Relaxed structures from a DFT study of Li on Al's site in AlSb (F-43m)

They can include metastable forms and reference structures, such as a clean host or a free molecule. Learned potentials proposed many of the starting structures, and made any amorphous part.

A periodic cell (Al26LiSb27, charge -2), relaxed in r2SCAN+rVV10 with forces of up to 0.14 eV/Å left:
54
Lattice="9.2372 0 -9.2372 0 9.2372 -9.2372 9.2372 9.2372 0" pbc="T T T"
Al 12.276 12.279 -18.419
Al 15.419 15.422 -18.406
Sb 10.687 10.715 -17.027
Sb 13.845 13.843 -16.952
Sb 16.949 16.982 -16.944
Al 12.268 9.315 -15.444
Al 9.291 12.277 -15.438
Al 15.381 12.319 -15.382
Al 12.318 15.376 -15.393
Al 18.41 15.423 -15.414
Al 15.404 18.429 -15.405
Sb 10.777 7.707 -13.884
Sb 13.856 10.749 -13.857
Sb 7.691 10.789 -13.874
Sb 10.759 13.84 -13.869
Sb 13.855 16.933 -13.857
Sb 16.949 13.846 -13.847
Al 12.312 6.183 -12.308
Al 9.235 9.239 -12.335
Al 15.444 9.313 -12.267
Al 6.17 12.327 -12.304
Al 12.329 12.317 -12.332
Al 18.421 12.284 -12.279
Al 9.311 15.421 -12.291
Al 15.393 15.38 -12.318
Al 12.309 18.429 -12.303
Sb 10.785 4.607 -10.784
Sb 7.698 7.699 -10.775
Sb 13.887 7.706 -10.772
Sb 4.604 10.79 -10.78
Sb 10.777 10.78 -10.778
Sb 13.863 13.845 -10.763
Sb 7.705 13.894 -10.771
Sb 10.772 16.981 -10.758
Sb 17.014 10.733 -10.692
Al 15.427 12.284 -9.289
Al 12.3 15.421 -9.297
Al 9.236 6.136 -9.237
Al 6.141 9.239 -9.236
Al 12.333 9.239 -9.235
Al 9.24 12.335 -9.234
Li 9.229 18.388 -9.246
Sb 7.688 4.605 -7.69
Sb 4.592 7.706 -7.695
Sb 10.776 7.698 -7.698
Sb 7.699 10.78 -7.694
Sb 13.87 10.789 -7.691
Sb 10.775 13.893 -7.698
Al 6.167 6.183 -6.159
Al 12.306 12.326 -6.163
Al 9.24 9.237 -6.137
Sb 4.62 4.635 -4.616
Sb 7.703 7.705 -4.583
Sb 10.782 10.787 -4.597

A periodic cell (Al26LiSb27, charge -1, net moment 1 μB), relaxed in r2SCAN+rVV10 with forces of up to 0.13 eV/Å left:
54
Lattice="9.2372 0 -9.2372 0 9.2372 -9.2372 9.2372 9.2372 0" pbc="T T T"
Al 12.259 12.28 -18.417
Al 15.391 15.409 -18.43
Sb 10.664 10.679 -17.049
Sb 13.83 13.834 -16.944
Sb 16.913 16.917 -16.906
Al 9.297 12.28 -15.453
Al 12.263 9.322 -15.449
Al 15.378 12.323 -15.381
Al 12.317 15.394 -15.395
Al 18.435 15.408 -15.386
Sb 10.781 7.711 -13.877
Sb 13.852 10.747 -13.86
Sb 7.706 10.8 -13.865
Sb 10.767 13.835 -13.881
Sb 13.854 16.945 -13.857
Sb 16.939 13.838 -13.834
Al 6.156 6.161 -12.317
Al 12.313 6.189 -12.308
Al 9.238 9.243 -12.329
Al 15.443 9.326 -12.268
Al 12.33 12.323 -12.334
Al 18.418 12.291 -12.264
Al 9.286 15.41 -12.318
Sb 10.784 4.608 -10.782
Sb 7.7 7.701 -10.775
Sb 13.88 7.713 -10.776
Sb 4.611 10.8 -10.768
Sb 10.781 10.784 -10.78
Sb 13.877 13.837 -10.772
Sb 7.705 13.887 -10.769
Sb 10.809 16.917 -10.794
Sb 17.031 10.703 -10.677
Al 15.445 12.292 -9.289
Al 12.327 15.407 -9.271
Li 9.219 18.324 -9.255
Al 9.237 6.144 -9.236
Al 6.147 9.242 -9.236
Al 12.329 9.244 -9.235
Al 9.24 12.332 -9.234
Sb 7.693 4.608 -7.688
Sb 4.601 7.712 -7.69
Sb 10.774 7.702 -7.698
Sb 7.695 10.783 -7.693
Sb 13.867 10.799 -7.702
Sb 10.776 13.883 -7.697
Al 6.17 0.014 -6.167
Al 3.074 3.099 -6.159
Al 6.169 6.189 -6.157
Al 9.239 9.244 -6.143
Sb 4.621 4.637 -4.615
Sb 7.699 7.713 -4.589
Sb 10.77 10.799 -4.604
Al 3.071 0.013 -3.065
Al 6.17 3.102 -3.069

A periodic cell (Al63LiSb64, charge -1, net moment 1 μB), relaxed in r2SCAN+rVV10:
128
Lattice="-12.3163 0 12.3163 0 12.3163 12.3163 -12.3163 12.3163 0" pbc="T T T"
Al -6.146 3.081 3.071
Al -9.241 6.172 3.077
Sb -4.615 4.629 4.619
Sb -7.697 7.712 4.619
Sb -10.778 10.781 4.597
Sb -13.849 13.861 4.598
Al -3.068 3.08 6.148
Al -12.316 12.317 6.137
Al -6.158 0.015 6.159
Al -9.246 3.081 6.172
Al -12.321 6.153 6.175
Al -6.158 6.172 6.159
Al -15.393 9.243 6.158
Al -9.248 9.257 6.151
Sb -7.699 4.629 7.702
Sb -10.774 7.704 7.699
Sb -4.617 7.71 7.701
Sb -13.851 10.787 7.696
Sb -7.692 10.779 7.695
Sb -16.934 13.866 7.699
Sb -10.777 13.857 7.688
Sb -13.857 16.943 7.694
Al -6.168 3.081 9.248
Al -3.074 6.17 9.242
Al -18.474 9.244 9.242
Al -12.319 9.239 9.24
Al -6.15 9.255 9.249
Al -15.395 12.321 9.238
Al -9.231 12.325 9.232
Al -12.311 15.402 9.231
Al -9.252 6.156 9.251
Sb -10.78 4.595 10.778
Sb -13.853 7.691 10.78
Sb -7.7 7.703 10.775
Sb -16.934 10.786 10.784
Sb -10.775 10.787 10.776
Sb -4.599 10.782 10.776
Sb -20.033 13.861 10.784
Sb -13.855 13.867 10.777
Sb -7.688 13.859 10.779
Sb -16.938 16.943 10.776
Sb -10.774 16.943 10.777
Sb -13.857 20.026 10.775
Al -12.317 6.136 12.316
Al -18.458 6.152 12.314
Al -6.175 6.15 12.319
Al -15.392 9.238 12.317
Al -9.239 9.24 12.32
Al -18.495 12.316 12.318
Al -12.315 12.326 12.32
Al -6.138 12.317 12.316
Al -15.402 15.402 12.322
Al -9.228 15.404 12.315
Al -12.316 18.492 12.317
Al -15.397 21.554 12.348
Li -12.32 24.558 12.312
Al -21.594 15.366 12.37
Sb -23.149 13.796 13.8
Sb -4.6 13.862 13.849
Sb -20.025 16.928 13.849
Sb -13.854 4.594 13.853
Sb -16.932 7.701 13.861
Sb -10.782 7.692 13.851
Sb -20.034 10.781 13.856
Sb -13.854 10.784 13.861
Sb -7.697 10.788 13.853
Sb -16.945 13.857 13.856
Sb -10.775 13.87 13.86
Sb -13.856 16.943 13.858
Sb -7.692 16.945 13.861
Sb -16.958 19.993 13.858
Sb -10.775 20.027 13.858
Sb -13.866 23.057 13.861
Al -15.38 6.155 15.384
Al -9.239 6.152 15.393
Al -12.312 9.238 15.398
Al -6.159 9.242 15.392
Al -18.48 9.256 15.387
Al -15.4 12.325 15.402
Al -9.237 12.322 15.399
Al -21.589 12.371 15.36
Al -24.578 15.366 15.356
Al -18.492 15.394 15.398
Al -12.319 15.405 15.406
Al -15.405 18.475 15.404
Al -12.353 21.555 15.395
Al -15.372 24.618 15.37
Sb -13.857 7.701 16.937
Sb -16.934 10.778 16.942
Sb -10.78 10.786 16.939
Sb -20.015 13.837 16.933
Sb -13.855 13.859 16.946
Sb -7.698 13.867 16.936
Sb -23.099 16.928 16.925
Sb -16.939 16.921 16.938
Sb -10.773 16.946 16.942
Sb -20.018 20.014 16.928
Sb -16.939 23.098 16.937
Sb -13.859 19.994 16.957
Al -12.311 6.149 18.459
Al -9.238 9.24 18.474
Al -15.383 9.253 18.486
Al -18.474 12.327 18.473
Al -12.318 12.317 18.496
Al -21.55 15.394 18.457
Al -15.399 15.396 18.492
Al -18.476 18.475 18.473
Sb -13.855 10.781 20.035
Sb -16.937 13.839 20.014
Sb -10.785 13.863 20.034
Sb -20.011 16.921 20.01
Sb -13.85 16.932 20.024
Sb -23.089 19.992 19.992
Sb -16.936 20.019 20.015
Sb -20.011 23.098 20.011
Al -21.543 18.475 21.546
Al -15.363 12.372 21.585
Al -18.458 15.396 21.551
Al -12.374 15.366 21.592
Al -15.399 18.471 21.552
Al -24.597 21.553 21.552
Al -21.579 24.617 21.577
Sb -13.804 13.795 23.145
Sb -16.925 16.93 23.101
Sb -19.991 19.995 23.092
Sb -23.087 23.057 23.084
Al -15.357 15.365 24.577
Al -21.554 21.555 24.599

A periodic cell (Al63LiSb64, charge -2), relaxed in r2SCAN+rVV10:
128
Lattice="-12.3163 0 12.3163 0 12.3163 12.3163 -12.3163 12.3163 0" pbc="T T T"
Al -6.145 3.077 3.068
Al -9.25 6.184 3.066
Sb -4.618 4.63 4.617
Sb -7.7 7.712 4.616
Sb -10.784 10.781 4.589
Sb -13.861 13.857 4.59
Al -3.067 3.077 6.144
Al -9.25 9.261 6.144
Al -12.324 12.317 6.13
Al -9.248 3.078 6.172
Al -12.322 6.159 6.165
Al -6.159 6.172 6.158
Al -18.474 12.314 6.159
Sb -7.698 4.631 7.7
Sb -10.773 7.708 7.695
Sb -4.616 7.71 7.702
Sb -13.861 10.78 7.688
Sb -7.694 10.781 7.695
Sb -16.938 13.872 7.694
Sb -10.784 13.854 7.685
Sb -13.861 16.946 7.696
Al -6.171 3.077 9.249
Al -9.25 6.158 9.249
Al -12.325 9.238 9.235
Al -15.402 12.32 9.23
Al -9.233 12.327 9.232
Al -12.312 15.405 9.23
Al -6.145 9.259 9.25
Al -15.381 18.498 9.251
Sb -10.775 4.594 10.774
Sb -13.854 7.688 10.781
Sb -7.696 7.708 10.774
Sb -16.943 10.78 10.772
Sb -10.777 10.784 10.772
Sb -4.591 10.78 10.784
Sb -20.042 13.857 10.772
Sb -13.859 13.867 10.772
Sb -7.687 13.854 10.784
Sb -16.935 16.946 10.771
Sb -10.779 16.947 10.779
Sb -13.852 20.048 10.781
Al -12.318 6.128 12.316
Al -18.467 6.159 12.312
Al -6.165 6.159 12.321
Al -15.396 9.241 12.311
Al -9.238 9.241 12.322
Al -18.502 12.316 12.309
Al -12.315 12.328 12.316
Al -6.131 12.318 12.324
Al -15.401 15.406 12.32
Al -9.231 15.405 12.313
Al -12.316 18.504 12.317
Li -12.317 24.588 12.316
Al -21.588 15.362 12.369
Al -15.374 21.577 12.38
Sb -20.042 10.78 13.85
Sb -23.138 13.814 13.81
Sb -16.945 13.853 13.848
Sb -20.015 16.931 13.841
Sb -13.836 23.12 13.834
Sb -13.858 4.594 13.858
Sb -16.937 7.708 13.861
Sb -10.782 7.688 13.85
Sb -13.855 10.784 13.859
Sb -7.689 10.78 13.859
Sb -10.771 13.866 13.862
Sb -4.591 13.858 13.861
Sb -13.852 16.947 13.855
Sb -7.697 16.947 13.863
Sb -16.944 20.003 13.852
Sb -10.78 20.05 13.853
Al -15.383 6.157 15.384
Al -12.309 9.238 15.398
Al -18.486 9.261 15.385
Al -15.399 12.327 15.4
Al -9.23 12.318 15.404
Al -21.59 12.373 15.358
Al -24.58 15.361 15.36
Al -18.487 15.393 15.394
Al -12.318 15.405 15.403
Al -21.556 18.459 15.392
Al -15.403 18.476 15.403
Al -18.47 21.544 15.402
Al -12.381 21.578 15.373
Al -15.377 24.573 15.376
Sb -13.859 7.707 16.939
Sb -16.933 10.78 16.941
Sb -10.773 10.779 16.946
Sb -20.015 13.842 16.933
Sb -13.847 13.854 16.946
Sb -7.694 13.871 16.94
Sb -23.107 16.931 16.932
Sb -16.934 16.92 16.934
Sb -10.77 16.947 16.936
Sb -20.017 20.001 16.932
Sb -13.852 20.003 16.943
Sb -16.945 23.095 16.944
Al -12.31 6.158 18.467
Al -15.38 9.258 18.492
Al -18.473 12.329 18.474
Al -12.309 12.317 18.503
Al -21.554 15.393 18.46
Al -15.394 15.393 18.488
Al -18.475 18.462 18.474
Al -21.546 21.544 18.48
Al -15.403 21.544 18.469
Sb -13.848 10.78 20.045
Sb -16.933 13.843 20.016
Sb -10.772 13.858 20.042
Sb -20.015 16.92 20.014
Sb -13.842 16.932 20.015
Sb -23.098 20.003 20.006
Sb -16.933 20.001 20.016
Sb -20.005 23.096 20.005
Al -21.546 18.477 21.546
Al -18.479 21.545 21.547
Al -15.36 12.372 21.591
Al -18.462 15.394 21.554
Al -12.37 15.361 21.588
Al -15.395 18.458 21.555
Al -24.567 21.577 21.578
Al -21.573 24.573 21.573
Sb -13.811 13.814 23.138
Sb -16.935 16.932 23.107
Sb -20.005 20.002 23.097
Sb -23.113 23.12 23.116
Al -15.362 15.361 24.579
Al -21.574 21.577 24.569

A periodic cell (Al26LiSb27, charge -1, net moment 1 μB), relaxed in HSE06 with forces of up to 0.11 eV/Å left:
54
Lattice="9.2372 0 -9.2372 0 9.2372 -9.2372 9.2372 9.2372 0" pbc="T T T"
Al 12.262 12.284 -18.425
Al 15.384 15.4 -18.443
Sb 10.686 10.694 -17.026
Sb 13.831 13.836 -16.938
Sb 16.908 16.898 -16.902
Al 12.273 9.309 -15.44
Al 9.289 12.284 -15.449
Al 15.38 12.319 -15.383
Al 18.446 15.401 -15.379
Sb 10.782 7.711 -13.868
Sb 7.707 10.799 -13.859
Sb 13.851 10.756 -13.86
Sb 10.774 13.836 -13.88
Sb 13.855 16.938 -13.856
Sb 16.933 13.839 -13.836
Al 6.163 6.162 -12.311
Al 12.313 6.183 -12.307
Al 9.24 9.243 -12.325
Al 15.433 9.314 -12.277
Al 12.328 12.319 -12.331
Al 18.424 12.294 -12.267
Al 9.273 15.401 -12.326
Sb 10.78 4.615 -10.779
Sb 7.703 7.708 -10.771
Sb 13.872 7.714 -10.777
Sb 4.617 10.798 -10.767
Sb 10.779 10.786 -10.777
Sb 13.876 13.839 -10.777
Sb 7.703 13.878 -10.771
Sb 10.812 16.898 -10.8
Sb 17.011 10.714 -10.698
Al 15.442 12.294 -9.284
Al 12.333 15.4 -9.26
Li 9.22 18.35 -9.253
Al 9.237 6.149 -9.236
Al 6.15 9.243 -9.233
Al 12.327 9.244 -9.237
Al 9.24 12.33 -9.235
Sb 7.695 4.615 -7.692
Sb 4.609 7.711 -7.69
Sb 10.772 7.709 -7.701
Sb 7.698 10.786 -7.694
Sb 13.861 10.799 -7.704
Sb 10.777 13.875 -7.695
Al 6.172 0.022 -6.169
Al 3.079 3.099 -6.155
Al 6.169 6.183 -6.157
Al 12.311 6.159 -6.164
Al 9.237 9.244 -6.145
Sb 4.622 4.641 -4.614
Sb 7.698 7.714 -4.598
Sb 10.769 10.799 -4.61
Al 3.068 0.022 -3.063
Al 6.165 3.101 -3.073

A periodic cell (Al26LiSb27, charge -2), relaxed in HSE06:
54
Lattice="9.2372 0 -9.2372 0 9.2372 -9.2372 9.2372 9.2372 0" pbc="T T T"
Al 12.276 12.278 -18.426
Al 15.415 15.42 -18.406
Sb 10.697 10.721 -17.017
Sb 13.843 13.84 -16.95
Sb 16.945 16.972 -16.94
Al 12.27 9.307 -15.442
Al 9.286 12.277 -15.438
Al 15.381 12.32 -15.381
Al 12.321 15.375 -15.39
Al 18.411 15.42 -15.412
Al 15.407 18.429 -15.407
Sb 10.773 7.707 -13.878
Sb 7.689 10.788 -13.87
Sb 13.854 10.752 -13.858
Sb 10.76 13.84 -13.87
Sb 13.855 16.936 -13.856
Sb 16.949 13.844 -13.844
Al 12.313 6.185 -12.309
Al 9.233 9.241 -12.332
Al 15.44 9.309 -12.271
Al 6.172 12.33 -12.303
Al 12.329 12.32 -12.332
Al 18.426 12.284 -12.278
Al 9.308 15.42 -12.294
Al 15.39 15.379 -12.321
Al 12.307 18.429 -12.301
Sb 10.784 4.612 -10.783
Sb 7.695 7.697 -10.778
Sb 13.882 7.708 -10.769
Sb 4.608 10.789 -10.784
Sb 10.779 10.782 -10.779
Sb 13.866 13.843 -10.764
Sb 7.705 13.892 -10.769
Sb 10.775 16.97 -10.762
Sb 17.004 10.738 -10.703
Al 15.43 12.285 -9.283
Al 12.302 15.418 -9.297
Al 9.237 6.141 -9.237
Al 6.144 9.241 -9.239
Al 12.331 9.24 -9.233
Al 9.239 12.333 -9.235
Li 9.227 18.385 -9.247
Sb 7.69 4.613 -7.689
Sb 4.598 7.706 -7.699
Sb 10.778 7.696 -7.694
Sb 7.697 10.782 -7.693
Sb 13.867 10.788 -7.688
Sb 10.773 13.89 -7.699
Al 6.167 6.184 -6.158
Al 12.307 12.329 -6.164
Al 9.242 9.24 -6.139
Sb 4.62 4.635 -4.615
Sb 7.706 7.707 -4.589
Sb 10.785 10.788 -4.601

A periodic cell (Al26LiSb27, charge -1, net moment 1 μB), relaxed in HSE06:
54
Lattice="9.2372 0 -9.2372 0 9.2372 -9.2372 9.2372 9.2372 0" pbc="T T T"
Al 12.259 12.27 -18.419
Sb 10.688 10.702 -16.999
Sb 13.833 13.834 -16.949
Sb 16.869 16.858 -16.862
Al 9.238 6.155 -15.376
Al 12.28 9.307 -15.437
Al 9.296 12.297 -15.44
Al 15.387 12.326 -15.385
Sb 10.788 7.714 -13.863
Sb 7.713 10.808 -13.857
Sb 13.86 10.754 -13.864
Sb 10.778 13.85 -13.879
Sb 13.862 16.945 -13.861
Sb 16.949 13.838 -13.835
Al 6.172 6.166 -12.32
Al 12.307 6.17 -12.301
Al 9.243 9.248 -12.322
Al 15.436 9.31 -12.282
Al 12.34 12.328 -12.341
Al 18.421 12.276 -12.26
Al 9.281 15.401 -12.322
Al 12.297 18.457 -12.288
Sb 10.776 4.601 -10.773
Sb 7.708 7.712 -10.77
Sb 13.867 7.717 -10.785
Sb 4.602 10.785 -10.765
Sb 10.787 10.8 -10.784
Sb 7.704 13.869 -10.781
Sb 13.877 13.854 -10.781
Sb 10.789 16.896 -10.776
Sb 16.986 10.719 -10.692
Al 15.435 12.308 -9.29
Al 12.333 15.4 -9.27
Li 9.24 18.386 -9.263
Al 9.238 6.146 -9.234
Al 15.377 6.153 -9.235
Al 6.151 9.243 -9.23
Al 12.325 9.249 -9.239
Al 9.239 12.328 -9.231
Sb 7.694 4.615 -7.689
Sb 4.605 7.709 -7.69
Sb 10.774 7.712 -7.704
Sb 7.701 10.785 -7.688
Sb 13.861 10.809 -7.71
Sb 10.79 13.869 -7.696
Al 6.169 0.044 -6.166
Al 6.168 6.182 -6.158
Al 12.321 6.162 -6.169
Al 3.076 3.085 -6.145
Al 9.24 9.241 -6.14
Sb 4.62 4.639 -4.613
Sb 7.7 7.709 -4.596
Sb 10.773 10.785 -4.592
Al 6.153 3.086 -3.068

A periodic cell (Al26LiSb27, charge -1, net moment 1 μB), relaxed in DD-RSH-CAM:
54
Lattice="9.2372 0 -9.2372 0 9.2372 -9.2372 9.2372 9.2372 0" pbc="T T T"
Al 12.261 12.282 -18.424
Al 15.385 15.402 -18.441
Sb 10.68 10.689 -17.031
Sb 13.83 13.835 -16.94
Sb 16.91 16.902 -16.903
Al 9.29 12.283 -15.451
Al 12.271 9.311 -15.442
Al 15.379 12.32 -15.383
Al 18.445 15.402 -15.38
Sb 10.782 7.711 -13.87
Sb 7.707 10.799 -13.86
Sb 13.851 10.754 -13.86
Sb 10.773 13.835 -13.88
Sb 13.855 16.94 -13.856
Sb 16.934 13.838 -13.835
Al 6.162 6.163 -12.312
Al 12.313 6.184 -12.307
Al 9.24 9.243 -12.326
Al 15.435 9.315 -12.275
Al 12.329 12.32 -12.331
Al 18.423 12.293 -12.266
Al 9.275 15.402 -12.325
Sb 10.781 4.614 -10.779
Sb 7.702 7.708 -10.771
Sb 13.874 7.714 -10.777
Sb 4.616 10.799 -10.767
Sb 10.779 10.786 -10.778
Sb 13.877 13.839 -10.776
Sb 7.703 13.88 -10.771
Sb 10.81 16.902 -10.798
Sb 17.016 10.71 -10.693
Al 15.443 12.293 -9.284
Al 12.332 15.401 -9.262
Li 9.22 18.343 -9.254
Al 9.237 6.149 -9.236
Al 6.15 9.243 -9.233
Al 12.327 9.244 -9.237
Al 9.24 12.331 -9.235
Sb 7.695 4.614 -7.692
Sb 4.608 7.711 -7.69
Sb 10.772 7.709 -7.701
Sb 7.698 10.786 -7.694
Sb 13.862 10.799 -7.703
Sb 10.777 13.876 -7.695
Al 6.172 0.02 -6.169
Al 3.079 3.099 -6.155
Al 6.169 6.184 -6.157
Al 12.312 6.159 -6.163
Al 9.237 9.244 -6.144
Sb 4.622 4.641 -4.614
Sb 7.698 7.714 -4.596
Sb 10.769 10.799 -4.609
Al 3.069 0.02 -3.063
Al 6.165 3.101 -3.073

A periodic cell (Al26LiSb27, charge -2), relaxed in DD-RSH-CAM with forces of up to 0.12 eV/Å left:
54
Lattice="9.2372 0 -9.2372 0 9.2372 -9.2372 9.2372 9.2372 0" pbc="T T T"
Al 12.276 12.279 -18.419
Al 15.419 15.422 -18.406
Sb 10.687 10.715 -17.027
Sb 13.845 13.843 -16.952
Sb 16.949 16.982 -16.944
Al 12.268 9.315 -15.444
Al 9.291 12.277 -15.438
Al 15.381 12.319 -15.382
Al 12.318 15.376 -15.393
Al 18.41 15.423 -15.414
Al 15.404 18.429 -15.405
Sb 10.777 7.707 -13.884
Sb 13.856 10.749 -13.857
Sb 7.691 10.789 -13.874
Sb 10.759 13.84 -13.869
Sb 13.855 16.933 -13.857
Sb 16.949 13.846 -13.847
Al 12.312 6.183 -12.308
Al 9.235 9.239 -12.335
Al 15.444 9.313 -12.267
Al 6.17 12.327 -12.304
Al 12.329 12.317 -12.332
Al 18.421 12.284 -12.279
Al 9.311 15.421 -12.291
Al 15.393 15.38 -12.318
Al 12.309 18.429 -12.303
Sb 10.785 4.607 -10.784
Sb 7.698 7.699 -10.775
Sb 13.887 7.706 -10.772
Sb 4.604 10.79 -10.78
Sb 10.777 10.78 -10.778
Sb 13.863 13.845 -10.763
Sb 7.705 13.894 -10.771
Sb 10.772 16.981 -10.758
Sb 17.014 10.733 -10.692
Al 15.427 12.284 -9.289
Al 12.3 15.421 -9.297
Al 9.236 6.136 -9.237
Al 6.141 9.239 -9.236
Al 12.333 9.239 -9.235
Al 9.24 12.335 -9.234
Li 9.229 18.388 -9.246
Sb 7.688 4.605 -7.69
Sb 4.592 7.706 -7.695
Sb 10.776 7.698 -7.698
Sb 7.699 10.78 -7.694
Sb 13.87 10.789 -7.691
Sb 10.775 13.893 -7.698
Al 6.167 6.183 -6.159
Al 12.306 12.326 -6.163
Al 9.24 9.237 -6.137
Sb 4.62 4.635 -4.616
Sb 7.703 7.705 -4.583
Sb 10.782 10.787 -4.597

A periodic cell (Al26LiSb27, charge -1, net moment 1 μB), relaxed in DD-RSH-CAM with forces of up to 0.13 eV/Å left:
54
Lattice="9.2372 0 -9.2372 0 9.2372 -9.2372 9.2372 9.2372 0" pbc="T T T"
Al 12.259 12.27 -18.419
Sb 10.688 10.702 -16.999
Sb 13.833 13.834 -16.949
Sb 16.869 16.858 -16.862
Al 9.238 6.155 -15.376
Al 12.28 9.307 -15.437
Al 9.296 12.297 -15.44
Al 15.387 12.326 -15.385
Sb 10.788 7.714 -13.863
Sb 7.713 10.808 -13.857
Sb 13.86 10.754 -13.864
Sb 10.778 13.85 -13.879
Sb 13.862 16.945 -13.861
Sb 16.949 13.838 -13.835
Al 6.172 6.166 -12.32
Al 12.307 6.17 -12.301
Al 9.243 9.248 -12.322
Al 15.436 9.31 -12.282
Al 12.34 12.328 -12.341
Al 18.421 12.276 -12.26
Al 9.281 15.401 -12.322
Al 12.297 18.457 -12.288
Sb 10.776 4.601 -10.773
Sb 7.708 7.712 -10.77
Sb 13.867 7.717 -10.785
Sb 4.602 10.785 -10.765
Sb 10.787 10.8 -10.784
Sb 7.704 13.869 -10.781
Sb 13.877 13.854 -10.781
Sb 10.789 16.896 -10.776
Sb 16.986 10.719 -10.692
Al 15.435 12.308 -9.29
Al 12.333 15.4 -9.27
Li 9.24 18.386 -9.263
Al 9.238 6.146 -9.234
Al 15.377 6.153 -9.235
Al 6.151 9.243 -9.23
Al 12.325 9.249 -9.239
Al 9.239 12.328 -9.231
Sb 7.694 4.615 -7.689
Sb 4.605 7.709 -7.69
Sb 10.774 7.712 -7.704
Sb 7.701 10.785 -7.688
Sb 13.861 10.809 -7.71
Sb 10.79 13.869 -7.696
Al 6.169 0.044 -6.166
Al 6.168 6.182 -6.158
Al 12.321 6.162 -6.169
Al 3.076 3.085 -6.145
Al 9.24 9.241 -6.14
Sb 4.62 4.639 -4.613
Sb 7.7 7.709 -4.596
Sb 10.773 10.785 -4.592
Al 6.153 3.086 -3.068
